Within r2SCAN, EuIrSi₃ (100) (I4mm, no. 107) is found to have a surface energy of 1.28 J/m2.

Within optB86b-vdW, cotunnite-type CaH2 (Pnma) is found to have a volume of 11.6 Å³/atom. When it is measured, the volume is 11.98 Å³/atom (diffraction).

Sb3SiSe6 (R3) was studied in rev-vdW-DF2, where its formation energy equals -0.12 eV/atom.

The (10-1) surface of Y3U2Ru4 (C2/m) was studied in r2SCAN, where its work function equals 2.83 eV.

As₃GeW₂ (P-4m2, no. 115) was studied in r2SCAN, where its largest atomic moment equals 0.50 μB, its magnetisation equals 0.15 T and its size of the spin polarisation at Fermi level equals 20 %.

Within strained cells' levels (r2SCAN, without spin-orbit coupling), Br₃RhTe₆ (R-3c, no. 167) is found to have a holes' deformation potential of 2.6 eV.

Within r2SCAN, CGeTiV (P-3m1, no. 164) is found to have a lowest optical vibration at Γ of 108 cm⁻¹ and a highest vibration at Γ, without the longitudinal shift of 657 cm⁻¹.

Within r2SCAN, Mg₂O₃Sr (P-3m1, no. 164) is found to have a bulk modulus of 130 GPa.

tetradymite-type Sb₂SeTe₂ was studied in r2SCAN+rVV10 (remark: without spin-orbit coupling), where its computed band gap equals 0.18 eV. As measured, it has a band gap of 0.34 eV (296 K, optical transmission).

Cl₈MgNa₆ (Fm-3m, no. 225) (temperature: 300, mass of: Mg, mass: 112.4) was studied in Boltzmann equation in the hybrid HSE06, with Mg's mass set to 112.4, where its share of the lattice thermal conductivity that is tunnelling between modes at 300 K by the Boltzmann equation in HSE06, with one element's mass changed equals 31.63 %, its share of the heat-carrying phonons' scattering that is by four-phonon collisions at 300 K by the Boltzmann equation in HSE06, with one element's mass changed equals 15.1 %, its free path beyond which half of the heat is carried at 300 K by the Boltzmann equation in HSE06, with one element's mass changed equals 5.7 nm, its lattice thermal conductivity along a at 300 K by the Boltzmann equation in HSE06, with one element's mass changed equals 1.15 W/(m K), its lattice thermal conductivity along b at 300 K by the Boltzmann equation in HSE06, with one element's mass changed equals 1.15 W/(m K) and its lattice thermal conductivity along c at 300 K by the Boltzmann equation in HSE06, with one element's mass changed equals 1.15 W/(m K).

Within AMSET without the carriers' screening of phonons (r2SCAN's bands fitted to HSE06's, with spin-orbit coupling), CuZn2AlTe4 (I-42m) is found to have a mobility of holes at 900 K by AMSET of 30 cm²/(V s), a peak power factor with holes at 900 K by AMSET of 23.0 μW/(cm K²), a Seebeck coefficient with 10¹⁹ holes per cm³ at 900 K by AMSET of 424 μV/K, a peak figure of merit with holes at 900 K for an assumed lattice of 1.09, a mobility of holes at 900 K by AMSET along the second-best axis of 29 cm²/(V s) and a rate at which polar phonons scatter holes in the pure crystal at 900 K of 98.1 per ps.

Within HSE06, Ce₃O₆V (R-3, no. 148) is found to have a computed band gap of 1.42 eV.

Al₂NbTi₃ (10-12) (P-3m1, no. 164) was studied in r2SCAN+rVV10, where its surface energy equals 2.31 J/m2.

CdCsP (P4/nmm, no. 129) was studied in HSE06, where its computed band gap equals 1.12 eV.

F₆In₂Mn (Imma, no. 74) was studied in HSE06+D3, where its magnetic moment equals 0.00 μB/atom.

MgTi4N5 (I4/m) (start: r²SCAN) was studied in G₀W₀@r2SCAN, where its lifetime of electrons at 2 eV by G0W0 equals 2.94 fs, its inelastic mean free path of electrons at 2 eV by G0W0 equals 0.5 nm, its lifetime of holes at 2 eV by G0W0 equals 6.9 fs, its inelastic mean free path of holes at 2 eV by G0W0 equals 3.3 nm and its inelastic mean free path of electrons at 5 eV by G0W0 equals 0.3 nm.

Within HSE06, InO₄P (Pnma, no. 62) is found to have an electronic permittivity of 2.90, a lowest optical vibration at Γ of 61 cm⁻¹ and a highest vibration at Γ, with the longitudinal shift of 1210 cm⁻¹.

Within r2SCAN+rVV10, the (110) surface of Ta4BTe8 (Pbam) is found to have a work function of 5.12 eV.

Within AMSET without the carriers' screening of phonons (r2SCAN's bands fitted to HSE06's, with spin-orbit coupling), FHHgO (P2₁2₁2₁, no. 19) is found to have a mobility of holes at 600 K by AMSET of 1 cm²/(V s), a peak power factor with holes at 600 K by AMSET of 2.0 μW/(cm K²), a Seebeck coefficient with 10¹⁹ holes per cm³ at 600 K by AMSET of 531 μV/K, a peak figure of merit with holes at 600 K for an assumed lattice of 0.11, a mobility of holes at 600 K by AMSET along the second-best axis of 0.0 cm²/(V s) and a rate at which polar phonons scatter holes in the pure crystal at 600 K of 995.7 per ps.

HgMgSe₂ (I-42d, no. 122) (temperature: 300, grain: 20) was studied in r2SCAN, where its lattice thermal conductivity in its best direction at 300 K by the Boltzmann equation in r2SCAN equals 0.78 W/(m K), its mean lattice thermal conductivity with one isotope of each element at 300 K by the Boltzmann equation in r2SCAN equals 0.72 W/(m K), its share of the heat-carrying phonons' scattering that is by four-phonon collisions at 300 K by the Boltzmann equation in r2SCAN equals 36.8 %, its free path beyond which half of the heat is carried at 300 K by the Boltzmann equation in r2SCAN equals 16.0 nm, its lattice thermal conductivity along a at 300 K by the Boltzmann equation in r2SCAN equals 0.67 W/(m K) and its lattice thermal conductivity along b at 300 K by the Boltzmann equation in r2SCAN equals 0.67 W/(m K).

LiO₃V (P2₁/c, no. 14) was studied in r2SCAN, where its computed band gap equals 3.46 eV. As measured, LiO3V (C2/c) has a band gap of 3.1 eV (powder, 295 K, diffuse reflectance).

Within r2SCAN+rVV10, CsDy2Cl7 (Pnma) is found to have a highest vibration at Γ, without the longitudinal shift of 275 cm⁻¹, a strongest Raman line between 120 and 400 cm⁻¹ of 267 cm⁻¹, a scattering efficiency of the strongest Raman line between 120 and 400 cm⁻¹ of 52.0 10⁻⁹ per cm and steradian, a share of the strongest Raman line between 120 and 400 cm⁻¹ in the spectrum's area of 30 % and a scattering efficiency of all the Raman lines between 120 and 400 cm⁻¹, longitudinal ones aside of 155.0 10⁻⁹ per cm and steradian.

Within r2SCAN, CuO₆V₂ (P-1, no. 2) is found to have a bulk modulus of 42 GPa.

Within r2SCAN+rVV10, Mg₂Sb₄Sr₃ (C2/m, no. 12) is found to have a magnetic moment of 0.00 μB/atom.

Within r2SCAN, AsGeSc₂ (P4/mmm, no. 123) is found to have a volume of 20.8 Å³/atom.

Ge2Te3 (P-31m) was studied in r2SCAN+U+rVV10, where its shear modulus equals 14 GPa and its Young's modulus equals 36 GPa.

sapphire (Al₂O₃) was studied in HSE06, where its lattice thermal conductivity along a at 300 K by the Boltzmann equation in HSE06 equals 34.53 W/(m K), its lattice thermal conductivity along b at 300 K by the Boltzmann equation in HSE06 equals 34.53 W/(m K), its lattice thermal conductivity along c at 300 K by the Boltzmann equation in HSE06 equals 38.11 W/(m K), its free path beyond which half of the heat is carried at 300 K by the Boltzmann equation in HSE06 equals 49.0 nm, its mean lattice thermal conductivity with one isotope of each element at 300 K by the Boltzmann equation in HSE06 equals 35.77 W/(m K) and its share of the heat-carrying phonons' scattering that is by four-phonon collisions at 300 K by the Boltzmann equation in HSE06 equals 3.1 %. As measured, it has a thermal conductivity of 0.3 W/(cm K) (corundum, in the basal plane, 298 K) and a thermal conductivity of 0.4 W/(cm K), or 40 W/(m K) (sapphire, single crystal, along c, 300 K).

stannite Cu₂HgSiTe₄ was studied in HSE06, where its computed band gap equals 0.88 eV.

MgO₁₀V₄ (P-1, no. 2) was studied in r2SCAN+U with independent particles and r2SCAN+U's gap, at long wavelengths, where its long-wave birefringence by independent particles equals 0.319 and its long-wave refractive index by independent particles equals 2.39.

Ba₂CeO₆Pt (Fm-3m, no. 225) was studied in r2SCAN, where its formation energy equals -2.64 eV/atom.

Within r2SCAN+U, Ca₂O₈W₃ (Cm, no. 8) is found to have a magnetic moment of 0.00 μB/atom.

Within a learned potential, quasi-harmonic to first order, on a structure that the potential relaxed and DFT didn't, Al₂LaSi₂ (P-3m1, no. 164) is found to have a mean linear thermal expansion at 300 K by a learned potential of 9.4 10⁻⁶/K, a mean linear thermal expansion from 300 to 1000 K by a learned potential of 10.3 10⁻⁶/K, a mean Grüneisen parameter at 300 K by a learned potential of 1.32, a thermal pressure coefficient at 300 K by a learned potential of 2.26 MPa/K, a thermal expansion along a at 300 K by a learned potential of 9.9 10⁻⁶/K and a thermal expansion along b at 300 K by a learned potential of 9.9 10⁻⁶/K.